Simulation summary

With r2SCAN+D3(BJ), we obtain for bismuth indium gallium selenide (Bi2In2Ga2Se9) (C2/m, #12) a formation enthalpy of -0.53 eV per atom.

Calculations on a neutral aluminum monovacancy (next to 10 Al and 1 Ni) in RuNiAl12 intermetallic (Amm2, #38) (relative to the pure elements, supercell of 42 atoms) with DFT-r2SCAN yield a formation energy of -0.21 eV.

With HSE06+D3(BJ), we obtain for a sheet of titanium(II) chloride (R3m, #160) (4 monolayers) an electron effective mass m* of 1.21 m_e.

Calculations on the (010) surface of Ag2HgGeSeTe3 (Cm) (8.9 Å film) with DFT-PBEsol yield a calculated band gap of 0.87 eV.

Calculations on yttrium substituting for magnesium in magnesium carbodiimide (R-3m, #166) (1 out of 16) with DFT-PBEsol yield a lattice parameter a of 3.275 angstrom, a lattice parameter c of 14.25 angstrom, an avg. dopant–NN distance (6 neighbors) of 2.326 angstrom and a change in cell volume per atom of 1.554 %.

With DFT-PBEsol, we obtain for vanadium tungsten silicide (VWSi4) (P4/mmm, #123) a formation enthalpy of -0.49 eV per atom.

Calculations on SrCa2Ga2 (I4/mmm) with DFT (LDA) (remark: doubtful: it includes the strain energy of another functional's geometry) yield a formation enthalpy of -0.30 eV per atom.

With PBEsol+DMFT, we obtain for a neutral Pd vacancy (next to 4 Mn and 8 Pd) in MnCoPd6 (P4/mmm) (32-atom cell) a maximum PM-phase persistent d-shell moment of 4.183 Bohr magnetons and a largest instantaneous d-shell magnetic moment of 4.255 Bohr magnetons.

With PET-OMat-S (machine-learned potential), we obtain for the (11-20) surface plane of ordered Ti2CGe0.5Sn0.5 (P-6m2, #187) (4.7 Å thick film) a γ_surf of 2.04 J m⁻².

With DFT-PBEsol, we obtain for Si substituting for Al (next to 6 Al, 4 Cu and 4 Rh) in RhCu2Al3 (P4/mmm) (1 in 12) a substitutional energy of 0.77 eV.

With DFT-HSE06, we obtain for magnesium iron phosphide (MgFe6P4) (P-6m2, #187) a second-order elastic constant C33 of 405.1 GPa, a second-order elastic constant C44 of 161.5 GPa and a Hill-averaged Poisson ratio of 0.231.

With DFT-HSE06, we obtain for BiTi4N2S (P-6m2, #187) a D(E) averaged from about 0.2 eV below to about 0.2 eV above E_F of 0.374 states/eV per atom.

Experiment gives Y2C (R-3m) a work function of 2.9 eV (polycrystal, photoelectron spectroscopy). Calculations on the (10-11) surface of Y2C electride (R-3m) (9.1 Å film) with DFT-PBEsol yield a work function φ of 2.76 eV.

Calculations on zirconium substituting for bismuth (site 1 of 3) in Bi3Sc2SbTe9 (Cm, #8) (doped with 16.7% zirconium) with rVV10 yield a total spin magnetic moment of the cell of 1 Bohr magnetons and a maximum atom-resolved spin moment of 0.459 Bohr magnetons.

Calculations on a (0001) film of calcium metal (ca. 13 Å thick, outermost calcium exchanged for lanthanum) with DFT-r2SCAN yield a work function φ of 2.94 eV.

Calculations on a neutral Co-on-Hf antisite in HfZrCoSi2 (C2/m) (30-atom cell) with DFT-PBEsol yield a D(E) averaged from about 0.4 eV below to about 0.4 eV above E_F of 0.644 states/eV per atom, a spin polarization around the Fermi energy of -5.98 %, a total spin magnetic moment of the cell of 1.027 Bohr magnetons and a maximum atom-resolved spin moment of 0.996 Bohr magnetons.

With SG4, we obtain for aluminum substituting for germanium in hafnium germanide (Hf2Ge) (I4/mcm, #140) (1 out of 8) a substitutional energy of 1.31 eV.

With DFT-PBEsol, we obtain for the (110) surface plane of Sc3Zr intermetallic (P4/mmm, #123) (6.8 Å thick film) a work function φ of 3.21 eV.

With DFT-HSE06, we obtain for a neutral barium monovacancy (site 1 of 2) in lithium barium tantalum oxide (LiBa3Ta2O9) (P-3m1, #164) (30-atom supercell) a D(E) averaged from about 0.4 eV below to about 0.4 eV above E_F of 0.581 states/eV per atom.

Calculations on lead germanide (PbGe4) (Imm2, #44) with DFT-r2SCAN yield a ρ of 6.321 g/cm^3, a mean distance to the closest neighbouring atom of 2.510 angstrom, a lattice parameter a of 4.174 angstrom, a unit cell dimension b of 21.07 angstrom, a lattice parameter c of 5.946 angstrom and an average distance d_avg from Ge to the 4 nearest atoms of 2.545 angstrom.

With DFT-r2SCAN, we obtain for the (100) surface plane of VIr8Ni2 intermetallic (C2/m, #12) (6.5 Å thick film) a D(E) averaged from about 0.2 eV below to about 0.2 eV above E_F of 0.996 states/eV per atom.

With DFT-PBEsol, we obtain for ordered Al0.75Ga0.25P0.25As0.5Sb0.25 (P1, #1) an electron effective mass m* of 0.17 m_e.

With DFT-PBEsol, we obtain for a neutral manganese monovacancy (10-fold site) in Mn2Sr2BaSi4O14 (C2, #5) (relative to the pure elements, supercell of 46 atoms) a formation energy of 4.12 eV.

Calculations on Co4NiCu2 intermetallic (R-3m, #166) with PET-OMat-S (machine-learned potential) yield a volume of 11.1 Å³/atom.

Calculations on ordered Cs0.5Rb1.5CdPb (Pm, #6) with DFT-r2SCAN yield a directional harmonic mean hole mass ⟨1/m_h*⟩⁻¹ of 1.242 m_e and a mixing energy relative to Cs2CdPb and Rb2CdPb in the Cmcm structure of 2.871 meV atom⁻¹.

Calculations on YZr2Zn9 intermetallic (R-3m, #166) with MACE-MPA-0 (machine-learned potential) yield a G_H of 46.86 GPa, a polycrystalline Young's modulus (Hill) of 117.9 GPa, a second-order elastic constant C11 of 134.3 GPa, a second-order elastic constant C12 of 46.08 GPa, a second-order elastic constant C13 of 54.24 GPa and a second-order elastic constant C33 of 156.8 GPa.

Calculations on barium cobalt fluoride (BaCoF6) (R-3m, #166) with r2SCAN+rVV10 yield a magnetization M of 0.62 μB per atom.

With DFT-r2SCAN, we obtain for a neutral barium-on-potassium antisite in V2MnBaK2O8 (P-3m1, #164) (28-atom supercell) a largest displacement of a host atom of 0.517 angstrom.

With WC, we obtain for Ni substituting for Ru in WMoRu3Co3 (P-6m2) (1 in 9) (remark: doubtful: it includes the strain energy of another functional's geometry) a substitutional energy of -0.23 eV.

Calculations on MoPt2Cu intermetallic (P4/mmm, #123) with EAM (force field) yield a G_H of 47.29 GPa, a polycrystalline Young's modulus (Hill) of 131.3 GPa, a second-order elastic constant C11 of 297.1 GPa, a second-order elastic constant C12 of 122.3 GPa, a second-order elastic constant C13 of 179.5 GPa and a second-order elastic constant C33 of 207.4 GPa.

Calculations on rhenium substituting for zinc in LN-type zinc tin trioxide (1 out of 8) with DFT-r2SCAN yield a lattice parameter a of 5.320 angstrom, a lattice parameter c of 14.23 angstrom, an avg. dopant–NN distance (3 neighbors) of 2.007 angstrom and a change in cell volume per atom of 3.477 %.

Calculations on cadmium substituting for aluminum (site 1 of 2) in ordered In0.5Ga0.5AlS3 (R3, #146) (1 out of 6) with DFT-HSE06 yield a calculated largest energy gap near the Fermi level of 2.123 eV, a calculated energy of the lowest unoccupied state relative to the highest occupied state of 0.000 eV, a total spin magnetic moment of the cell of 0.999 Bohr magnetons and a maximum atom-resolved spin moment of 0.102 Bohr magnetons.